Calculated properties

Q: What does r2SCAN give for BaAl2HfO6 (P4/mmm)?
A: The computed minimum direct energy gap is 3.016 eV.

Q: What does PBEsol give for Fe3Co3Si2 (R3m) (-1.5% biaxial strain in the (0001) plane)?
A: The perpendicular strain ε_⊥ along the (0001) normal is 0.993 %.

Q: What does PBEsol give for monoclinic HfNbIr₂O₈ (C2/m) (+2% uniaxial strain parallel to [001])?
A: The computed VBM–CBM gap is 0.00 eV.

Q: What does r2SCAN give for orthorhombic NbBi₂O₆ (Pbca) (under 10 GPa)?
A: The maximum first-shell bond length around bismuth is 2.661 Å and the change in cell volume is -10.91 %.

Q: What does PBE give for trigonal CaTiMoO₆ (P312) (uniaxial [0001] strain of +2%, laterally clamped)?
A: The energy relative to the unstrained structure is 1.644 meV/atom and the tension-positive uniaxial stress is 2.008 GPa.

Q: What does PBEsol give for NiSb2O6 (P-31m) (on the lattice of NiAs2O6)?
A: The Voigt–Reuss–Hill shear modulus is 94.69 GPa, the E_Hill is 257.8 GPa, the stiffness matrix element C11 is 501.0 GPa, the stiffness matrix element C12 is 337.8 GPa, the stiffness matrix element C13 is 226.7 GPa and the stiffness matrix element C33 is 334.9 GPa.

Q: What does PBE give for trigonal SiC (P3m1)?
A: The D(E) averaged from about 0.4 eV below to about 0.4 eV above E_F is 0.110 states/eV per atom.

Q: What does PBE+D3(BJ) give for trigonal BiSb₅Te₆ (P3m1) (-0.5% uniaxial strain parallel to [11-20])?
A: The energy relative to the unstrained structure is 0.132 meV/atom and the tension-positive uniaxial stress is -0.271 GPa.

Q: What does PBEsol give for a 2D form of NiClI?
A: The total magnetic moment per atom is 0.65 Bohr magnetons per atom.

Task: estimate the PET-OMAD-S (machine-learned potential) result for SiO2 (P6422) (-1.6% biaxial strain in the (0001) plane).
Answer: energy relative to the unstrained structure 2.990 meV/atom and avg. in-plane stress (+ = tension) -2.147 GPa

Q: What does PET-OMAD-S (machine-learned potential) give for GaP (Pa-3)?
A: The mean atomic volume is 18.4 Å3/atom.
In the lab, GaP (F-43m) shows a volume of 20.24 Å³/atom (diffraction).

Task: estimate the PBEsol result for monoclinic ordered PtNiGe₀.₇₅Si₁.₂₅ (Pm) (+3.6% uniaxial strain parallel to [010]).
Answer: maximum first-shell bond length around nickel 2.870 Å and average lateral strain -1.401 %

Task: estimate the PBE+D3(BJ) result for CdI2-type HfS₂ (-3.6% biaxial strain parallel to (0001), zero out-of-plane strain).
Answer: ε_s 34.1
Experiment gives unstrained HfS2 (CdI2 type, P-3m1) a static permittivity of 20.5 (in the basal plane, 298 K, infrared reflectance).

Q: What does PBE+D3(BJ) give for rhombohedral CdSnS₂ (R3m)?
A: The frequency of the lowest Γ-point optical mode (negative values denote imaginary frequencies) is 36.35 cm⁻¹.

Q: What does GLLB-SC give for hawleyite (CdS) (-1% biaxial strain parallel to (110))?
A: The computed minimum direct energy gap is 2.340 eV.
Experiment gives unstrained CdS (zincblende, F-43m) a band gap of 2.4 eV (300 K, direct).

Task: estimate the PET-OMat-S (machine-learned potential) result for CuMnO2 (P-1) (at 5 GPa).
Answer: mean atomic volume 11.6 Å3/atom
In experiments on CuMnO2 (C2/m) at ambient pressure, the volume is 11.38 Å³/atom (diffraction).